Computed values

We ran revTPSS on Zr₆TiGeO₁₆ in C2 and found that its harmonic mean of the directional hole effective masses is 1.858 mₑ.
We ran GGA-PBEsol on NaPb₃ in P4/mmm ((110)-plane biaxial strain: -1.5%) and found that its calculated energy band gap is 0.00 eV. When unstrained NaPb3 (cubic, Pm-3m) is measured, the band gap is 0 eV (a metal, no gap).
When Cu₂O (dicopper oxide) in Pn3̄m is calculated with PBE+D3(BJ), the incompressibility is 116 GPa. In experiments on it, the bulk modulus is 110 GPa (cuprite, 300 K, adiabatic).
We ran PBE+D3(BJ) on ScSb₃Se₄Te₂ in R3m and found that its formation energy per atom is -0.57 eV atom⁻¹.
When ZrVCN in P4/mmm is calculated with GGA-PBEsol (remark: doubtful), the crystallographic density D_x is 6.623 g/cm^3, the mean distance to the closest neighbouring atom is 2.178 Å, the unit-cell parameter a is 3.080 Å, the length of lattice vector c is 4.445 Å and the ⟨d⟩ from the V site to its 6 NNs is 2.193 Å.
When Sr₂ZrPbO₆ in P4/mmm is calculated with SevenNet-l3i5 (machine-learned potential), the formation energy per atom is -2.41 eV atom⁻¹.
We ran GGA-PBEsol on SrFeNO2 in P4/mmm and found that its magnetic moment is 0.42 Bohr magnetons per atom.
We ran DFT-LDA on hexagonal lanthanum trichloride ((0001)-plane biaxial strain: -0.8%) and found that its calculated direct gap E_g,dir is 4.058 eV. In experiments on unstrained LaCl3 (P63/m), the band gap is 7.0 eV.